Calculations on Ti4CoNi3Si4 (space group Pm) (-1.5% uniaxial deformation along [010]) with PBEsol yield a volume of 12.7 Å³/atom.

With HSE06+D3, we obtain for C6H6BIO2 (space group P-1) a volume of 12.1 Å³/atom. In experiments on it, the volume is 12.37 Å³/atom (193 K, diffraction).

With rigid-ion Morse (force field), we obtain for ordered Mg0.25Zn0.75O (space group Pm) a volume of 11.7 Å³/atom.

With PET-MAD-S 1.6+D3(BJ) (machine-learned potential), we obtain for GeS2 (space group P4_2/nmc) (+3% uniaxial deformation along [001]) a volume of 23.0 Å³/atom. Measurements on unstrained GeS2 (I-42d) find a volume of 22.88 Å³/atom (diffraction).